DFT results

1. InSbS (C2/m), O substituting for S, 1 in 12: r²SCAN+D3(BJ)-ATM substitution energy E_sub -0.88 eV
2. Ta₂Te₂Se, V_Te⁰ defect (site 1 of 2) in a sheet, 30-atom cell, from the pure elements: MACE-MPA-0 (machine-learned potential) defect formation enthalpy ΔHf 2.60 eV
3. HgCd₅SSe₅ (R3, #146): r²SCANh calculated largest eigenvalue gap in the neighborhood of the Fermi level 1.372 eV, calculated gap between the highest occupied and lowest unoccupied levels 1.372 eV
4. NbAgRb₂S₄ (Fddd, #70), (010)-oriented surface, 6.8 Å film: HSE06 hybrid DFT surface energy 0.16 J/m²
5. Nb₂ZrHfN₄ (P6̄m2, #187), Hf_Zr⁰ defect, 32-atom cell: MGGAC electronic density of states near the Fermi level (within about 0.4 eV) 0.360 states/eV per atom
6. Ag₃Ca₃As₂Sb (P6̄2m, #189), (101̄0)-oriented surface, 18.7 Å film: PET-OMat-S (machine-learned potential) surface energy 0.80 J/m²
7. cassiterite (SnO₂), P_O defect, 12.5% P: r2SCAN meta-GGA cell spin magnetic moment 1 μ_B, maximum spin magnetic moment on a single atom 0.560 μ_B
8. CoZrTiSi₂ (F222, #22): DFT (PBEsol) (remark: doubtful: it relaxed to a cell whose proportions differ from the given one's by over 8%) magnetic moment per atom 0.18 μB/atom
9. Ca₃AsP₂ (P6̄2m, #189), Ga_As defect, 1 in 6: DFT-LDA (remark: doubtful: the moment doesn't fit the electron count, so bands are partly filled on this k-mesh) calculated largest eigenvalue gap in the neighborhood of the Fermi level 0.265 eV, calculated gap between the highest occupied and lowest unoccupied levels 0.000 eV
10. Zr2Te (C2/m), (100) surface, 7.6 Å film: r²SCAN+D3(BJ) electronic density of states near the Fermi level (within about 0.2 eV) 1.071 states/eV per atom
11. CrSrBaO₄ (P2₁/m, #11), (010)-oriented surface, 8.7 Å film: HISS (remark: doubtful: it includes the strain energy of another functional's geometry) surface energy 0.54 J/m²
12. GaMnNi₂ (I4/mmm, #139), (100)-oriented surface, 7.5 Å film: WC magnetic moment per atom 1.06 μB/atom
13. Cd₄BeS₂Te₃ (Cm, #8): HSE06 hybrid DFT a-axis lattice constant 7.466 Å, unit cell dimension b 4.312 Å, c 17.93 Å, crystallographic density Dx 5.261 g/cm3, average distance from each atom to its closest neighbor 2.529 Å, ⟨dNN⟩ for Be 2.060 Å
14. Pd₉Zr₂Y (P4/mmm, #123), V_Pd⁰ defect (site 2 of 4), 24-atom cell: MS-PBEl electronic density of states near the Fermi level (within about 0.4 eV) 0.155 states/eV per atom
15. HfFr₄Te₄ (I4̄2m, #121), (110)-oriented surface, 16.4 Å film: r2SCAN meta-GGA ionisation energy 4.03 eV
16. HInO₂ (P2₁3, #198), Tl_In defect, 1 in 8: HSE06 hybrid DFT substitution energy E_sub 2.66 eV
17. Sc3Te2S2 (P-1), P substituting for S, 1 in 10: HSEsol electronic density of states near the Fermi level (within about 0.4 eV) 0.222 states/eV per atom
18. PbMgSe₂ (C2/m, #12), (100)-oriented surface, 4.0 Å film: r2SCAN meta-GGA conduction band minimum below the vacuum level 2.47 eV
19. Pb₄Ag₃ZnBa₄ (Imm2, #44): SevenNet-l3i5 (machine-learned potential) vt (polycrystal) 1.346 km/s, θD^el 137.8 K
20. HgCd₃Te₄ (I4̄2m, #121), Sb_Te defect, 1 in 16: DFT (PBEsol) calculated gap between the highest occupied and lowest unoccupied levels 0.000 eV
21. In₂SiO₅ (P1̄, #2): HSE06 hybrid DFT calculated largest eigenvalue gap in the neighborhood of the Fermi level 4.109 eV, calculated gap between the highest occupied and lowest unoccupied levels 4.109 eV
22. NiCo₂VSi₅ (P3m1, #156), (112̄0)-oriented surface, 7.5 Å film: r²SCAN+rVV10 WF 4.86 eV
23. Cu2Sb-type AlMnGe, In_Al defect, 1 in 8: r2SCAN meta-GGA electronic density of states near the Fermi level (within about 0.4 eV) 0.380 states/eV per atom, spin polarisation in the vicinity of the Fermi level 23.87 %, cell spin magnetic moment 19.39 μ_B, maximum spin magnetic moment on a single atom 2.810 μ_B
24. NiScP (Pnma, #62), (001)-oriented surface, 10.5 Å film: TASK WF 2.06 eV
25. Mn₂YGe₂ (I4/mmm, #139), Yᵢ⁰ defect, 25-atom cell: DFT-LDA electronic density of states near the Fermi level (within about 0.4 eV) 0.837 states/eV per atom, spin polarisation in the vicinity of the Fermi level -12.18 %, cell spin magnetic moment 24.77 μ_B, maximum spin magnetic moment on a single atom 2.831 μ_B
26. CrNa₂F₄ (P2₁/c, #14), (010)-oriented surface, 14.0 Å film: r²SCAN+rVV10 surface energy 0.58 J/m²
27. HfTiMo2N2 (Pm), neutral Hf-on-Ti antisite, 24-atom cell, from the pure elements: HSE06 hybrid DFT (remark: doubtful: it includes the strain energy of another functional's geometry) defect formation enthalpy ΔHf 0.36 eV
28. BiLa₄Sb₂Te (P1̄, #2): PET-OMat-S (machine-learned potential) atomic volume 35.3 A^3/atom
29. Ga₂Sr₃As₄ (C2/c, #15), Gaᵢ⁰ defect, 36-atom cell, from the pure elements: PET-OMat-S (machine-learned potential) defect formation enthalpy ΔHf 1.27 eV
30. Ba3SiO5 (P-43m): PBEsol+D4 bulk modulus K 85 GPa
31. SrRh2B2N (I4/mmm), neutral N vacancy, 30-atom cell: r2SCAN meta-GGA mean outward displacement of first-shell atoms from the defect site 0.638 Å, maximum host-atom displacement Δr_max 0.638 Å
32. scheelite-type ScVO4 (I41/a), (001) surface, 10.5 Å film: HSE06 hybrid DFT calculated smallest direct gap 4.130 eV; vs expt.: bulk ScVO4 (I41/amd): optical gap = 3.49 eV (77 K, lowest band of the luminescence excitation spectrum)